AuBr [P42/ncm] by PBE0 => computed smallest direct gap 2.993 eV
TiSnS4 [P3m1], at 1 GPa by PBE+D3(BJ) (remark: doubtful: the gap is so narrow that the bands may be inverted) => hole mass (harmonic mean over directions) 0.668 m_e
beta-silicon nitride, P63 starting geometry by r²SCAN => mean electronic relative permittivity 4.038; vs experiment: electronic permittivity = 4
tetragonal SnZrSr$_2$O$_6$ [P4/mmm] by LDA => electron effective mass 0.31 electron masses